Computed values

ordered ZnS0.6Se0.2Te0.2 [#160], -2.4% biaxial strain in the (0001) plane
functional: Stillinger-Weber (force field)
mean atomic volume: 22 Å^3/atom

zinc-blende GaAs [F-43m]
functional: GGA-PBE
mean atomic volume: 24 Å^3/atom
experiment: volume = 22.59 Å³/atom (diffraction)

ordered Si0.5Ge0.5O2 [#4]
functional: SevenNet-0 (machine-learned potential)
mean atomic volume: 16 Å^3/atom

Co-Cu compound Co3Cu2 [#164], +1.2% uniaxial strain along [0001]
functional: MACE-MPA-0 (machine-learned potential)
mean atomic volume: 11 Å^3/atom

SnSiO4 [R-3m], at 8 GPa
functional: SevenNet-0 (machine-learned potential)
mean atomic volume: 21 Å^3/atom

α-LiGaO2, -0.5% uniaxial strain along [0001]
functional: GGA-PBEsol
mean atomic volume: 9 Å^3/atom
experiment: unstrained LiGaO2 (Pna21): volume = 10.75 Å³/atom (diffraction)

orthorhombic tridymite (SiO2) [#20]
functional: BKS (force field)
mean atomic volume: 15 Å^3/atom
experiment: volume = 15.08 Å³/atom (diffraction)

NaLiNb2O6 [R3], -2% biaxial strain in the (0001) plane
functional: CHGNet 0.3.0 (machine-learned potential)
mean atomic volume: 12 Å^3/atom